Simulation summary

At the HISS level, ZnGeO3 in P-1 shows a computed smallest direct gap of 5.298 eV. According to rVV10, rhombohedral ordered AlTe0.25Se0.25S0.5 in R3m, rhombohedral has a computed smallest direct gap of 0.982 eV. At the hybrid DFT (HSE06) level, monoclinic SnLiCsBr4Cl2 in C2, monoclinic ((001) in-plane biaxial strain of -3%, no out-of-plane cell relaxation) shows a computed smallest direct gap of 3.496 eV, an energy relative to the unstrained cell of 6.305 meV/atom and a mean in-plane stress, positive in tension of -0.996 GPa. According to r²SCAN50, monoclinic Cu2MgSiSeTe3 in Cm, monoclinic has a computed smallest direct gap of 3.899 eV. At the DFT (r2SCAN) level, rhombohedral AcCsTeSe in R3m, rhombohedral (ε_[11-20] = -0.5%, uniaxial) shows a computed smallest direct gap of 2.635 eV. According to DD-RSH-CAM+SOC, monoclinic K2TeSOF4 in Cm, monoclinic (in the Rb2TeSOF4 lattice) has a computed smallest direct gap of 5.967 eV. At the DD-RSH-CAM level, SrZrF6 in Fm-3m shows a computed smallest direct gap of 14.08 eV. According to hybrid DFT (HSE06), wurtzite InSb (ε_[0001] = +1.5%, uniaxial) has a computed smallest direct gap of 0.249 eV, an energy relative to the unstrained cell of 2.101 meV/atom and a uniaxial stress, positive in tension of 1.417 GPa. When unstrained InSb (zinc blende, F-43m) is measured, the band gap is 0.24 eV. According to DFT-PBEsol, monoclinic SiCO2Cl in C2/m, monoclinic has a computed smallest direct gap of 1.529 eV. According to MGGAC, tetragonal AgNaC2 in P4/mmm, tetragonal has a computed smallest direct gap of 2.105 eV. At the CAM-B3LYP+SOC level, orthorhombic Sb2O5 in Fdd2, orthorhombic (biaxially strained by +2% in the (001) plane) shows a computed smallest direct gap of 5.481 eV. According to TASK, rhombohedral PbCaNa2Br6 in R3, rhombohedral has a computed smallest direct gap of 5.544 eV.